Simulation summary

At the PET-OMat-S (machine-learned potential) level, CoPt2Ni (Cmmm) (-1% biaxial strain in the (010) plane) shows a volume of 13.2 Å^3/atom.
At the GGA-PBEsol level, Co3NiSi4 (R3) (-0.75% biaxial strain in the (0001) plane) shows a volume of 10.6 Å^3/atom.
At the PBEsol+D4 level, cubic LaAlO3 (Pm-3m) (-1% uniaxial strain along [001]) shows a volume of 10.6 Å^3/atom. Measurements on unstrained LaAlO3 (Pm-3m) find a volume of 11.08 Å³/atom (diffraction).
At the PBE+D3(BJ) level, P1 Se1 (P-3m1) shows a volume of 19.3 Å^3/atom.
According to GGA-PBE, rock-salt HfC (Fm-3m) has a volume of 12.6 Å^3/atom.
At the GGA-PBEsol level, spinel MgNi2O4 (spins alternating (001) planes) shows a volume of 9.8 Å^3/atom.
At the LDA level, ordered W0.5Mo0.5SSe (P-6m2) (+3% biaxial strain in the (0001) plane) shows a volume of 19.0 Å^3/atom.
According to GGA-PBEsol, chromium metal (Im-3m) has a volume of 11.1 Å^3/atom. Experimentally, it has a volume of 11.99 Å³/atom (diffraction).
At the PET-MAD-S 1.6 (machine-learned potential) level, O4 Ti1 W1 (I-4m2) (-1% biaxial strain in the (001) plane) shows a volume of 11.0 Å^3/atom.
At the PET-MAD-S 1.6 (machine-learned potential) level, Br2 Cs1 I1 Sn1 (Amm2) (-2% uniaxial strain along [001]) shows a volume of 41.9 Å^3/atom.
At the PET-MAD-S 1.6 (machine-learned potential) level, Mo1 S8 Sn3 (R-3m) (-1.2% biaxial strain in the (0001) plane) shows a volume of 23.2 Å^3/atom.
At the GGA-PBEsol level, ordered In0.4Ga0.4Al0.2As (Cm) (+0.5% uniaxial strain along [001]) shows a volume of 24.9 Å^3/atom.